First-principles data

Compound, Symmetry, Case, Theory, Result, experiment
AuLaO2, R-3m, -, DD-r2SCANH, calculated direct band gap 4.558 eV, -
BiNaTe2, R3m, constrained to the InBiTe2 lattice, hybrid DFT (HSE06), calculated direct band gap 1.877 eV, -
MoN3Y, Ama2, ε_biax = -1.5% in the (010) plane, AM05, calculated direct band gap 1.429 eV, -
LiCd2GaS4, I-42m, "+3% biaxial strain in the (001) plane, other dimensions held", HSE03, calculated direct band gap 2.672 eV; E_strain 12.79 meV per atom; ⟨σ_∥⟩ (tension positive) 2.807 GPa, -
ordered Mg0.5Zn0.5O, P4/nmm, -, r2SCAN0, calculated direct band gap 5.970 eV, "Mg0.5Zn0.5O (alloy, P63mc): band gap 4.5 eV (film)"
CaO8Sc4Sr, F-43m, ε_biax = +0.75% in the (110) plane, hybrid DFT (HSE06), calculated direct band gap 5.733 eV; E_strain 1.130 meV per atom; ⟨σ_∥⟩ (tension positive) 1.765 GPa, -
Al6As5P, P-4m2, under 3 GPa pressure, M06-2X, calculated direct band gap 4.115 eV, -
BP, P42/mnm, -, DFT (r2SCAN), calculated direct band gap 1.486 eV, "BP (F-43m): smallest direct gap 4.25 eV (film, photo- and electroreflectance)"
Al2GaN3, Immm, ε_biax = -1.5% in the (010) plane, DFT-PBEsol, calculated direct band gap 3.085 eV, "Al2GaN3 (alloy, P63mc): band gap 4.87 eV (film, optical transmittance and reflectance)"
Mg2NaP2Rb, P4mm, constrained to the KNaMg2P2 lattice, CAM-B3LYP, calculated direct band gap 4.955 eV, -
CdCl3Rb, P63/mmc, ε_biax = -1.5% in the (10-10) plane, hybrid DFT (HSE06), calculated direct band gap 4.906 eV; E_strain 1.400 meV per atom; ⟨σ_∥⟩ (tension positive) -0.515 GPa, -
orthorhombic LaGaO3, Pnma, +1.5% biaxial strain in the (001) plane, hybrid DFT (HSE06), calculated direct band gap 5.427 eV, unstrained LaGaO3 (Pnma): band gap 4.4 eV
Ca2CN2BrI, Cm, -, DD-r2SCANH, calculated direct band gap 6.192 eV, -
HgCdSe2, P3m1, on the lattice of HgZnSe2, TASK, calculated direct band gap 0.774 eV, -
Al3InP2Sb2, P3m1, under uniaxial strain of +1% in the [1-100] direction, DD-RSH-CAM, calculated direct band gap 0.716 eV, -
Cd2S4Si, I-42m, -, hybrid DFT (HSE06), calculated direct band gap 3.664 eV, -